Q: What does PET-OMAD-S+D3(BJ) (machine-learned potential) give for Bi2Se2Te (R3m)?
A: The volume is 28 Å³/atom.
Experiment gives Bi2Se2Te (R-3m) a volume of 29.43 Å³/atom (diffraction).

Q: What does MACE-MPA-0 (machine-learned potential) give for ordered In0.5Ga0.5As0.5Sb0.5 (Pmmn) (remark: doubtful)?
A: The volume is 25 Å³/atom.

Q: What does TM give for La2 Pt5 Si2 (P4/mmm)?
A: The volume is 18 Å³/atom.

Q: What does r2SCAN give for Nb4W5 (I4/mmm) (+3.6% uniaxial strain along [110])?
A: The volume is 17 Å³/atom.